Simulation summary

Within DFT-PBEsol, Mg2GeTe4 in I-42m (on the lattice of Mg2SiTe4) is found to have a calculated smallest direct gap of 1.343 eV.
Measurements on unstrained BaCu2SiSe4 (P3221) find a band gap of 2.62 eV (powder). Within hybrid DFT (HSE06), BaCu2SiSe4 in I222 (+1.6% uniaxial strain along [100]) is found to have a calculated smallest direct gap of 1.711 eV, an energy relative to the unstrained cell of 1.376 meV/atom and a uniaxial stress, positive in tension of 1.107 GPa.